* MnP-type NiGe: MACE-MPA-0 (machine-learned potential) volume 14 Å³/atom; vs experimental value: volume 13.40 Å³/atom (diffraction)
* SbGaSe2Te (R3m): PBE+D3(BJ) volume 25 Å³/atom
* Ge1 Ni2 Si1 (Pmc2_1, No. 26): PBEsol volume 12 Å³/atom
* Ga1 O6 Sc3 (R3, No. 146): optB88-vdW volume 11 Å³/atom
* Cd1 Mg2 O6 Zn3 (R3, No. 146): PBE volume 13 Å³/atom
* Si5 Sn3 (P-43m, No. 215): PBE volume 26 Å³/atom
* Hf1 O4 W1 (P-42_1m, No. 113): r2SCAN volume 12 Å³/atom
* Al1 Co1 Cu1 Ti1 (P4mm, No. 99): SevenNet-0 (machine-learned potential) volume 13 Å³/atom
* zircon-type LuPO4 (I41/amd): PET-OMat-S+D3(BJ) (machine-learned potential) volume 11 Å³/atom; vs experimental value: volume 11.40 Å³/atom (diffraction)
* rutile WO2: PBE volume 11 Å³/atom; vs experimental value: WO2 (P21/c): volume 11.09 Å³/atom (diffraction)
* Co1 H2 Ni1 (P4/mmm, No. 123): PBEsol volume 6 Å³/atom
* B4 Rb4 S3 Se9 (P1, No. 1): LDA volume 24 Å³/atom
* K1 Nb2 O6 Sc1 (P4/mmm, No. 123): PBE volume 13 Å³/atom
* Co1 Mn1 Ni1 Pd1 (Pmm2, No. 25): PBEsol volume 12 Å³/atom
* IrO2 (P42/mnm): SevenNet-0 (machine-learned potential) volume 11 Å³/atom; vs experimental value: volume 10.68 Å³/atom (diffraction)
* Bi2 Ge1 S2 Te2 (R3m, No. 160): rev-vdW-DF2 volume 28 Å³/atom